DFT results

| Compound | Space group | System | Functional | Remark | Result | measured |
|---|---|---|---|---|---|---|
| B1 ZnO | - | (001)-oriented surface, 10.7 Å slab | WC | - | electron affinity (EA) 4.4 eV | ZnO (P63mc): electron affinity 4.5 eV |
| monoclinic SnTaSe4 | C2/m | 2D slab, 1 layer thick | r²SCAN+rVV10 | - | vacuum work function 5.5 eV | - |
| B2 ThAs | - | - | DFT (PBEsol) | - | K_0 106 GPa | ThAs (phase not stated): bulk modulus 118 GPa |
| trigonal AlGa2PAs2 | P3m1 | (11-20)-oriented surface, 7.9 Å slab | DFT (PBEsol) | - | ionization energy 5.2 eV | - |
| arsenopyrite FeAsS | - | (001)-oriented surface, 10.5 Å slab | PET-OMat-S (machine-learned potential) | - | γ_surf 1.0 J/m2 | - |
| monoclinic Ta3Ge5Si | C2 | (001)-oriented surface, 13.5 Å slab | DFT (PBEsol) | doubtful: it includes the strain energy of another functional's geometry | γ_surf 1.9 J/m2 | - |
| scheelite-type NaO4I | - | - | HSEsol | - | calculated minimum vertical band gap 3.868 eV | - |
| MgLu2Ga | Fm-3m | (110) surface, 10.0 Å film | SCAN | - | vacuum work function 3.9 eV | - |
| high quartz (SiO2) | - | - | DFT (r2SCAN) | - | volume per atom 14 Å^3/atom | volume 13.23 Å³/atom (diffraction) |
| monoclinic GaInPSb | Pm | substitutional Pb impurity at the In site (site 1 of 2), substitution level 1/8 | DFT (PBE) | doubtful: it includes the strain energy of another functional's geometry | ΔE_sub 0.8 eV | - |
| wurtzite CdTe | P63mc | In substituting for Cd, 1 in 18 | DFT (PBE) | - | lattice parameter a 4.702 Å; c-axis lattice parameter 7.660 Å; mean dopant-site bond length (CN = 4) 2.950 Å; relative variation of the volume per atom 1.081 % | - |
| hexagonal VWS2Se2 | P-6m2 | - | DFT (LDA) | doubtful: the average over energy may be far from the value at the Fermi level itself, and can even change the other way | N(E) within ~0.4 eV of E_F 0.465 states/eV per atom | - |
| Ti2Te2P | - | 2D slab | DFT (r2SCAN) | - | vacuum work function 5.0 eV | - |
| rock-salt NaF | Fm-3m | Co substituting for Na, 1 in 16 | vdW-DF2 | - | total magnetic moment per cell 2.031 μB; maximum local spin moment 1.936 μB | - |
| InGaAl2N4 | Pm | neutral Al vacancy (site 2 of 2), 32-atom cell, from the pure elements | LAK | doubtful: it includes the strain energy of another functional's geometry | formation energy E_f 8.7 eV | - |
| rock-salt ZrN | Fm-3m | - | PET-OMat-S (machine-learned potential) | - | formation enthalpy -1.8 eV/atom | formation enthalpy -365.5 kJ/mol (298 K) |
| O'3-NiNaO2 | - | (100)-oriented surface, 5.0 Å slab | optB88-vdW | doubtful: the cells may differ in a second way, such as a distortion that only some of them made, so their differences needn't come from the stated change | electron affinity (EA) 6.3 eV | - |
| ZrTi2Si3O12 | P1 | - | MACE-MPA-0 (machine-learned potential) | - | K_0 17 GPa | - |
| trigonal ZnSiN2 | P3m1 | (11-20)-oriented surface, 7.6 Å slab | DFT (PBEsol) | - | electron affinity (EA) 4.1 eV | - |
| BiSbSeTe2 | - | 2D slab | DFT (PBEsol) | - | lattice parameter a 4.208 Å; unit-cell parameter b 7.303 Å; out-of-plane distance between the outermost atoms 7.155 Å | - |
| anti-CdCl2-type Cs2O | - | (11-20)-oriented surface, 10.3 Å slab | r²SCAN+D4 | - | ionization energy 2.2 eV | - |
| hexagonal MoTaSe4 | P-6m2 | neutral Ta interstitial, 24-site supercell | DFT (LDA) | - | N(E) within ~0.4 eV of E_F 0.432 states/eV per atom | - |
| rhombohedral Ti3O2 | R-3c | (10-11)-oriented surface, 4.2 Å slab | DFT (PBEsol) | - | average nearest-neighbor distance 1.957 Å; extent of the slab's atomic coordinates along the surface normal 2.984 Å; shortest interatomic distance d_min 1.917 Å | - |
| orthorhombic Ga3InAs4 | Amm2 | neutral Ga vacancy (site 2 of 2), 32-site supercell | DFT (r2SCAN) | - | mean outward relaxation of the nearest neighbours around the defect -0.149 Å; maximum displacement of a host atom from its unrelaxed position 0.222 Å | - |
| tetragonal ZrO2 | P4_2/nmc | (100)-oriented surface, 7.2 Å slab | HSE06@PBE | - | calculated minimum vertical band gap 5.398 eV | ZrO2 (tetragonal, P42/nmc): smallest direct gap 5.87 eV (film, nanostructure, 5 nm layers in Al2O3 nanolaminate, Al2O3 absorption subtracted, optical transmission and reflection) |
| RuCuAl2 | Cmme | - | DFT (PBE) | - | N(E) within ~0.2 eV of E_F 0.491 states/eV per atom | - |
| C54 TiSi2 | Fddd | (010)-oriented surface, 10.2 Å slab | DFT (PBEsol) | - | vacuum work function 4.7 eV | TiSi2 (Fddd): work function 3.95 eV |
| ZrCuSiAs | P4/nmm | neutral Si-on-Cu antisite, 32-atom cell, from the pure elements | SevenNet-0 (machine-learned potential) | - | formation energy E_f 1.1 eV | - |
| trigonal Hf2CN | P-3m1 | - | PET-OMAD-S (machine-learned potential) | - | formation enthalpy -1.4 eV/atom | - |
| Hf6Al2CN | C2/m | neutral Al-on-Hf antisite (next to 1 C and 1 N), 30-atom cell, from the pure elements | DFT (r2SCAN) | - | formation energy E_f 1.7 eV | - |
| VSiC2 | P3m1 | (11-20) surface, 7.8 Å film | DFT (PBE) | - | ionization energy 4.4 eV | - |
| tetragonal CuBiSeO | P4/nmm | (100)-oriented surface, 5.8 Å slab | PW91 | doubtful: it includes the strain energy of another functional's geometry | γ_surf 0.5 J/m2 | - |